## fcc platinum(111) surface, 20.5 Å slab
GGA-PBEsol results
WF: 5.79 eV
experiment: work function = 5.8 eV (single crystal, (111) face)

## tetragonal LiAg3(100) surface [I4/mmm], 6.0 Å slab
GGA-PBEsol results
WF: 4.07 eV

## monoclinic Sn2GeCSi8 [Cm]
LAK results
D(E) averaged from about 0.4 eV below to about 0.4 eV above EF: 0.068 states/eV per atom

## MgZnO2 [P-6m2], (11-20) surface, 5.2 Å film
HSE06@PBE results
ionization potential (IP): 6.19 eV

## orthorhombic ordered Sn0.3125Ge0.6875 [Pmm2]
RPBE+D3 results
D(E) averaged from about 0.4 eV below to about 0.4 eV above EF: 0.058 states/eV per atom

## tetragonal ordered Ti0.5Zr0.5O2 [P4/nbm]
mBJ results
conduction-band effective mass: 4.09 m_e

## face-centered cubic aluminum
GGA-PBE results
D(E) averaged from about 0.2 eV below to about 0.2 eV above EF: 0.392 states/eV per atom
mean Fermi velocity ⟨vF⟩: 15.04 10⁵ m/s

## rhombohedral ordered Cd0.5Hg0.5S(11-20) surface [R3m], 10.5 Å slab
GGA-PBE results
average distance from each atom to its closest neighbor: 2.526 Å
extent of the slab's atomic coordinates along the surface normal: 8.783 Å
shortest interatomic contact: 2.476 Å

## hexagonal ordered Ge1.5Si1.5N4 [P-6], neutral H_i, supercell of 28 atoms
GGA-PBEsol results
maximum host-atom displacement: 0.163 Å

## rhombohedral RuRh [R-3m], neutral Rh_Ru, supercell of 32 atoms
GGA-PBEsol results
D(E) averaged from about 0.4 eV below to about 0.4 eV above EF: 1.081 states/eV per atom

## monoclinic zinc metastannate [C2/m]
GGA-PBE results
calculated smallest valence-to-conduction band gap at the same k-point: 0.700 eV
experiment: ZnSnO3 (R-3): band gap = 3.7 eV (powder, optical absorption)

## monoclinic magnesium metavanadate [C2/m], neutral Va_O (3-fold site), supercell of 27 atoms
GGA-PBE results
maximum host-atom displacement: 0.278 Å

## trigonal TiAsCl [P3m1], two-dimensional (2D) nanosheet, number of layers: 3
PET-MAD-S 1.6+D3(BJ) (machine-learned potential) results
energy of cleavage: 0.52 J/m²

## trigonal InGa2PAs2 [P3m1], Si_Ga (next to 1 As and 3 P), 12.5% Si doping
GGA-PBE results
remark: doubtful
cell spin magnetic moment: 0.328 μB
largest on-site spin moment: 0.036 μB

## rhombohedral MgZnSiGeO6 [R3]
PBE+D3 results
conduction-band effective mass: 0.32 m_e

## trigonal ZrV2CN2(11-20) surface [P3m1], 9.1 Å slab
GGA-PBEsol results
WF: 3.46 eV

## rutile hafnium oxide [P42/mnm]
RPBE results
calculated energy band gap: 3.98 eV
experiment: HfO2 (monoclinic, P21/c): band gap = 6.0 eV (approximate)

## hexagonal CoCu(11-20) surface [P-6m2], 8.6 Å slab
PW91 results
remark: doubtful
electron spin polarization in an energy window around EF: -68.40 %

## monoclinic Li3AlGa2S3Se3(010) surface [Cm], 16.5 Å slab
HSE06@PBE results
calculated energy band gap: 2.00 eV

## trigonal Li2SnN2(10-11) surface [P-3m1], 10.0 Å slab
PBE+D3(BJ) results
remark: doubtful: it includes the strain energy of another functional's geometry
γ_surf: 1.98 J/m²

## pyrite-type NiS2 [Pa-3], Sn substituting for Ni, 1 in 8
MACE-MPA-0 (machine-learned potential) results
ΔE_sub: 1.31 eV

## HfZrSn2Se8, two-dimensional (2D) nanosheet
PET-MAD-S 1.6+D3(BJ) (machine-learned potential) results
mixing energy relative to isostructural ZrSnSe4 and HfSnSe4 sheets: -0.723 meV/atom

## rhombohedral Li4PdCdIn2 [R3m], Mg_Cd, on 1 of 4 sublattice sites
PET-MAD-S 1.6 (machine-learned potential) results
ΔE_sub: 0.33 eV

## hexagonal gallium selenide(10-10) surface [P63/mmc], 13.0 Å slab
revPBE+D3(BJ) results
D(E) averaged from about 0.2 eV below to about 0.2 eV above EF: 0.357 states/eV per atom